{"formula": "ordered In0.5Ga0.5P0.25Sb0.75", "sg": "R-3m, no. 166", "case": "(11-20) facet, 4.0 Å thick", "xc": "r²SCAN+SOC", "electronic density of states near the Fermi level (within about 0.2 eV) [states/eV per atom]": 0.186}
{"formula": "AuCu2Zn", "sg": "F222, no. 22", "xc": "DFT-r2SCAN", "calculated band gap Eg [eV]": 0.00}
{"formula": "AuAg", "sg": "P-3m1, no. 164", "case": "neutral argon at an interstitial site (Ar_i), 36-atom supercell", "xc": "DFT-PBEsol", "remark": "doubtful", "electronic density of states near the Fermi level (within about 0.4 eV) [states/eV per atom]": 0.311}
{"formula": "Cs3H2F", "sg": "Immm", "case": "(001) surface, 13.0 Å film", "xc": "DFT-HSE06", "calculated lowest direct band-gap energy E_dir [eV]": 3.473}
{"formula": "Zr3Ir", "sg": "Pm-3n, no. 223", "xc": "DFT-PBEsol", "mean atomic volume [Å3/atom]": 19.1, "experimental value": "Zr3Ir (I-42m): volume = 20.59 Å³/atom (diffraction)"}
{"formula": "Au12CuIn3", "sg": "Amm2, no. 38", "case": "neutral gold vacancy (V_Au) (site 5 of 7), vs. pure elements, 32 atoms/cell", "xc": "PET-OMAD-S (machine-learned potential)", "defect formation enthalpy ΔHf [eV]": 0.28}
{"formula": "Au4In5Sn3", "sg": "Fmm2, no. 42", "case": "neutral indium vacancy (V_In) (site 1 of 3), 24-atom supercell", "xc": "DFT-HSE06", "electronic density of states near the Fermi level (within about 0.4 eV) [states/eV per atom]": 0.315}
{"formula": "InSbCl6", "sg": "P312", "case": "neutral Sb interstitial, 24-atom cell, from the pure elements", "xc": "MACE-MPA-0+D3(BJ) (machine-learned potential)", "defect formation enthalpy ΔHf [eV]": 1.22}
{"formula": "BaMgS2", "sg": "Pnma", "case": "(001) surface, 20.7 Å film", "xc": "HISS", "remark": "doubtful: it includes the strain energy of another functional's geometry", "γ_surf [J/m²]": 0.61}
{"formula": "Ca2Zn7Al", "sg": "P-4m2, no. 115", "xc": "rev-vdW-DF2", "electronic density of states near the Fermi level (within about 0.4 eV) [states/eV per atom]": 0.442}
{"formula": "La4AuBr5", "sg": "C2/m", "case": "(010) surface, 6.1 Å film", "xc": "DFT-r2SCAN", "electronic density of states near the Fermi level (within about 0.2 eV) [states/eV per atom]": 0.686}
{"formula": "Ca3PdIn3Ge2", "sg": "P-62m, no. 189", "xc": "DFT-HSE06", "calculated band gap Eg [eV]": 0.00}
{"formula": "SrIn2SnO6", "sg": "R-3, no. 148", "case": "(11-20) facet, 8.3 Å thick", "xc": "DFT-PBEsol", "IP [eV]": 6.53}
{"formula": "CoCu", "sg": "R-3m, no. 166", "case": "(10-11) facet, 4.3 Å thick", "xc": "DFT-PBEsol", "net magnetization [Bohr magnetons per atom]": 0.84}
{"formula": "Sc10As3Se3", "sg": "P31m", "xc": "DFT (LDA)", "electronic density of states near the Fermi level (within about 0.4 eV) [states/eV per atom]": 0.735}
{"formula": "chalcopyrite AgGaS2", "case": "titanium at the silver position (Ti_Ag), substitution level 1/8", "xc": "r²SCAN+D3(BJ)-ATM", "remark": "doubtful: the moment doesn't fit the electron count, so bands are partly filled on this k-mesh", "total spin magnetic moment of the cell [Bohr magnetons]": 2.338, "largest on-site spin moment [Bohr magnetons]": 1.565}
{"formula": "In3AlAs4", "sg": "P3m1", "case": "(11-20) surface, 4.2 Å film", "xc": "DFT-HSE06", "calculated band gap Eg [eV]": 2.55}
{"formula": "Al3As2Sb", "sg": "P6_3mc, no. 186", "case": "(10-10) facet, 7.1 Å thick", "xc": "DFT-r2SCAN", "conduction band minimum below the vacuum level [eV]": 3.77}
{"formula": "SiGeO4", "sg": "I-4", "xc": "DFT-HSE06", "remark": "doubtful: two programs disagree under PBEsol", "calculated band gap Eg [eV]": 6.82}
{"formula": "Ca4MgSn3", "sg": "C2/c, no. 15", "case": "neutral nitrogen at an interstitial site (N_i), 32-atom supercell", "xc": "DFT-r2SCAN", "electronic density of states near the Fermi level (within about 0.4 eV) [states/eV per atom]": 0.541}
{"formula": "VSe2", "sg": "P-6m2", "xc": "r²SCAN+D3(BJ)", "mean atomic volume [Å3/atom]": 20.3}
{"formula": "MgCu2SnSe4", "sg": "Pmn2_1, no. 31", "xc": "DFT-r2SCAN", "remark": "doubtful: the gap is so narrow that the bands may be inverted", "electron effective mass [m0]": 0.08}
{"formula": "VCo2NiSi5", "sg": "P3m1, no. 156", "case": "germanium at the silicon position (Ge_Si) (site 1 of 5), substitution level 1/20", "xc": "DFT-r2SCAN", "electronic density of states near the Fermi level (within about 0.4 eV) [states/eV per atom]": 0.264}
{"formula": "WAs2", "sg": "Cmc2_1, no. 36", "xc": "PET-OMat-S (machine-learned potential)", "mean atomic volume [Å3/atom]": 17.4}
{"formula": "GaAl4AsSb4", "sg": "Imm2", "case": "(100) surface, 6.4 Å film", "xc": "DFT-PBEsol", "remark": "doubtful", "E_vac − EF [eV]": 4.97}
{"formula": "Ga3Al2SbN3As3", "sg": "P31m, no. 157", "case": "(10-10) facet, 10.3 Å thick", "xc": "PET-MAD-S 1.6+D3(BJ) (machine-learned potential)", "γ_surf [J/m²]": 0.08}
{"formula": "PbGeP2O8", "sg": "C2/c", "xc": "DFT-r2SCAN", "lattice constant a [Å]": 16.52, "cell parameter along the b axis [Å]": 5.065, "unit-cell parameter c [Å]": 7.981}
{"formula": "LiSnBr3", "sg": "P-1, no. 2", "xc": "DFT (LDA)", "calculated width of the largest electronic gap close to EF [eV]": 2.313, "calculated electronic gap between occupied and empty levels [eV]": 2.313}
{"formula": "YTiIr2Al", "sg": "I-4m2, no. 119", "xc": "DFT-PBEsol", "electronic density of states near the Fermi level (within about 0.2 eV) [states/eV per atom]": 0.752, "shear modulus (VRH average) [GPa]": 27.76, "Hill Young's modulus EH [GPa]": 78.59, "C11 [GPa]": 174.2, "C12 [GPa]": 137.7, "C13 [GPa]": 137.6}
{"formula": "KCaBr3", "sg": "R-3", "case": "(0001) surface, 14.3 Å film", "xc": "HSE12", "calculated band gap Eg [eV]": 5.95}
{"formula": "BaSr3Pd", "sg": "Cmc21", "xc": "PET-MAD-S 1.6 (machine-learned potential)", "remark": "without LO-TO splitting", "top zone-centre optical mode [cm-1]": 131}
{"formula": "ordered Ga0.5Al0.5As0.5Sb0.5", "sg": "Pmm2, no. 25", "case": "(010) facet, 10.5 Å thick", "xc": "HISS", "remark": "doubtful: it includes the strain energy of another functional's geometry", "γ_surf [J/m²]": 0.70}